crystal & space group & case & functional & remark & result & measured \\
\hline
CSi$_7$ & Pm & - & LDA & doubtful: it includes the strain energy of another functional's geometry & ΔE$_f$ 0.2 eV per atom & - \\
Nb$_4$C$_3$N & Pmm2 & - & PET-OMat-S (machine-learned potential) & - & mean atomic volume 12 Å³/atom & - \\
GaP (gallium phosphide) & Pa$\bar{3}$ & - & PBE & - & mean atomic volume 19 Å³/atom & GaP (F-43m): volume 20.24 Å³/atom (diffraction) \\
TiCsICl$_2$ & P4/mmm & - & revPBE & - & mean atomic volume 34 Å³/atom & - \\
Nb$_4$SSe$_7$ & P3m1 & biaxially strained by -3% in the (0001) plane, cell otherwise fixed & rev-vdW-DF2 & - & density of states within about 0.4 eV of the Fermi energy 0.674 states/eV per atom & - \\
delafossite CuAlO2 & R-3m & - & PBE & - & electron band mass 0.66 m0 & - \\
MgSiN$_2$ & P3m1 & - & PET-OMat-S+D3(BJ) (machine-learned potential) & - & bulk modulus B 157 GPa & MgSiN2 (Pna21): bulk modulus 184 GPa (powder) \\
ZrVCN & P4/mmm & - & WC & doubtful & density of states within about 0.2 eV of the Fermi energy 0.618 states/eV per atom; average v$_F$ 4.394 10⁵ m/s & - \\
ZrTaC$_2$ (zirconium tantalum carbide) & Pmmm & - & PBE & - & theoretical bandgap energy 0.0 eV & - \\
Pb2Sn4Se3Te3 & P2/m & -3.6% biaxial strain in the (001) plane & PET-MAD-S 1.6 (machine-learned potential) & - & ΔE vs. the undeformed cell 13.80 meV per atom; mean in-plane stress (negative in compression) -2.009 GPa & - \\
Sn$_2$SSe & R$\bar{3}$m & - & PBEsol & - & length of lattice vector a 4.137 Å; unit-cell edge length c 20.23 Å; crystallographic density D$_x$ 5.791 g/cm3; mean nearest-neighbour distance 2.903 Å & - \\
WReSe$_4$ (tungsten rhenium selenide) & P$\bar{6}$m2 & - & rev-vdW-DF2 & - & density of states within about 0.2 eV of the Fermi energy 0.588 states/eV per atom; degree of spin polarisation around E$_F$ 11.91 %; largest single-site spin moment (m$_{max}$) 0.339 μB & - \\
InAlSb$_2$ (indium aluminum antimonide) & R3m & - & HSE06@PBE & - & theoretical minimum vertical band gap 0.774 eV & - \\
NiAl2 & Immm & -2.4% biaxial strain in the (001) plane & PBE & - & min. optical phonon freq. at Γ (imag. as negative) 199.1 1/cm & - \\
ZrS$_3$ (zirconium sulfide) & P2$_1$/m & - & HSE06 & - & theoretical bandgap energy 2.0 eV & optical gap 2.17 eV (monoclinic, single crystal, optical transmission) \\
LiSbTe$_2$ & C2 & - & LDA & - & ΔE$_f$ -0.4 eV per atom & - \\
ZnCd3O4 & P-43m & +1% biaxial strain in the (111) plane & PBE & - & mean atomic volume 16 Å³/atom & - \\
ScLaSi$_2$O$_7$ & C2 & pressurized to 4 GPa & PBE0 & - & theoretical minimum vertical band gap 7.622 eV & - \\
Au$_2$Te$_2$S & - & two-dimensional (2D) nanosheet & PBE+rVV10L & - & theoretical bandgap energy 0.0 eV & - \\
MnRbB$_3$F$_{12}$ & Cm & - & PBE+U & - & ΔE$_f$ -3.2 eV per atom & - \\
MnS & P63/mmc & - & PBE & not the ground state; without LO-TO splitting & top zone-centre optical mode 252 1/cm & MnS (rock salt, Fm-3m): highest zone-centre phonon 185 cm⁻¹ (infrared reflectance) \\
PHF2 & P212121 & -2.25% biaxial strain in the (001) plane & rev-vdW-DF2 & doubtful & reciprocal of the direction-averaged inverse hole effective mass 1.372 m0 & - \\
Ga$_3$InSe$_2$S$_2$ & P3m1 & biaxially strained by +3.6% in the (10$\bar{1}$0) plane & PBE+D3(BJ) & - & theoretical bandgap energy 0.7 eV & - \\
PbSO$_3$ & P2$_1$/m & - & PBEsol & - & reciprocal of the direction-averaged inverse hole effective mass 2.676 m0 & - \\
α-AlLi$_3$H$_6$ & - & under uniaxial strain of +1% in the [0001] direction & PBEsol & - & static dielectric constant ε$_0$ 9 & - \\
Ga$_3$In$_3$N$_4$As$_2$ & P3m1 & - & PBE & - & ΔE$_f$ 0.0 eV per atom & - \\
Cs4HfSnCl12 & R-3m & - & HSE06@PBE & - & theoretical bandgap energy 4.3 eV & - \\
AuCu$_7$O$_4$ (gold copper oxide) & C2/m & - & revTPSS & - & theoretical bandgap energy 0.3 eV & - \\
NbSiC2 & R3m & - & PBEsol & - & resistivity–mean free path product in the basal plane 14.73 10⁻¹⁶ Ω m²; (ρλ)_c 12.12 10⁻¹⁶ Ω m² & - \\
ZrNbSrBaO$_6$ & Pmmm & - & r2SCAN & - & ΔE$_f$ -3.3 eV per atom & - \\
ScGaN$_2$ (scandium gallium nitride) & P3m1 & lattice parameters set to ScAlN$_2$ values & HSE06 & - & theoretical minimum vertical band gap 3.666 eV & - \\
NiO (nickel oxide) & P6$_3$/mmc & - & r2SCAN & - & theoretical minimum vertical band gap 2.169 eV & NiO (R-3m): band gap 3.5 eV (4 K, optical reflectivity) \\